{"compound": "KFeSe2", "space_group": "C2/c", "system": "(001) surface, 7.8 Å film", "method": "PBE", "remark": "not the ground state", "net moment [μB per atom]": 0.62}
{"compound": "EuO", "space_group": "Fm-3m", "system": "(001) surface, 9.9 Å film", "method": "PBEsol", "net moment [μB per atom]": 3.49}
{"compound": "monoclinic Na2CoSnO4", "space_group": "C2/m, monoclinic", "method": "PBE", "net moment [μB per atom]": 0.38}
{"compound": "L10 NiFe", "space_group": "P4/mmm, tetragonal", "method": "PBEsol", "net moment [μB per atom]": 1.57, "measured": "Fe0.5Ni0.5 (alloy, Fm-3m): saturation moment per atom 1.65 μB (magnetisation)"}
{"compound": "Ti3ZrCrN5", "space_group": "Cm", "method": "optB86b-vdW", "net moment [μB per atom]": 0.15}
{"compound": "LiMnPO4", "space_group": "I-4", "system": "(100) surface, 9.7 Å film", "method": "PBEsol", "net moment [μB per atom]": 0.71}
{"compound": "orthorhombic VCrO2Cl2", "space_group": "Pmm2, orthorhombic", "system": "two-dimensional crystal, 1 layer", "method": "PBEsol+U", "net moment [μB per atom]": 0.83}
{"compound": "C1b MnPtSb", "method": "PBE", "net moment [μB per atom]": 1.35, "measured": "saturation moment per atom 1.38 μB (C1b, 0 K, slowly cooled from 850 C, ordered)"}
{"compound": "monoclinic Co2PdNi4", "space_group": "C2/m, monoclinic", "method": "PBE", "net moment [μB per atom]": 0.90}
{"compound": "monoclinic Co6Pd", "space_group": "C2/m, monoclinic", "method": "PBE", "net moment [μB per atom]": 1.53}
{"compound": "orthorhombic FeCoNi2(1 1 0) surface", "space_group": "Pmmm, orthorhombic", "system": "8.0 Å film", "method": "LDA", "net moment [μB per atom]": 1.40}
{"compound": "Ni", "space_group": "Fm-3m", "system": "(110) surface, 6.2 Å film", "method": "PBE", "net moment [μB per atom]": 0.70}
{"compound": "Co3Al2Fe", "space_group": "P-3m1", "method": "PBEsol", "net moment [μB per atom]": 0.83}
{"compound": "CoFe", "space_group": "R-3m", "system": "(10-10) surface, 5.7 Å film", "method": "PBEsol", "remark": "doubtful", "net moment [μB per atom]": 2.18}
{"compound": "MnZn", "space_group": "Pm-3m", "system": "(110) surface, 12.5 Å film", "method": "PBEsol", "net moment [μB per atom]": 1.54}
{"compound": "trigonal CoCuAl(11-20) surface", "space_group": "P3m1, trigonal", "system": "6.7 Å film", "method": "PBE", "net moment [μB per atom]": 0.49}
{"compound": "LiAg", "system": "(110) slab, about 13 Å thick, with Ti for the outermost Li", "method": "PBEsol", "net moment [μB per atom]": 0.10}
{"compound": "monoclinic KCrF3", "space_group": "C2/m, monoclinic", "method": "vdW-DF-cx+U", "net moment [μB per atom]": 0.80}
{"compound": "TiBiFe2O6", "space_group": "R3", "method": "revPBE", "remark": "not the ground state", "net moment [μB per atom]": 0.90}
{"compound": "VNiP", "space_group": "F-43m", "method": "PBEsol", "net moment [μB per atom]": 0.58}
{"compound": "hexagonal MgFeB4(11-20) surface", "space_group": "P6/mmm, hexagonal", "system": "9.0 Å film", "method": "PBEsol", "net moment [μB per atom]": 0.20}
{"compound": "2H-VS2", "system": "two-dimensional crystal, 1 layer", "method": "LDA", "net moment [μB per atom]": 0.00}
{"compound": "CrSBr", "space_group": "Pmmn", "system": "sheet, 1 layer", "method": "rSCAN", "net moment [μB per atom]": 1.00}
{"compound": "B2 NiMn(1 1 0) surface", "system": "4.1 Å film", "method": "PBEsol", "net moment [μB per atom]": 2.24}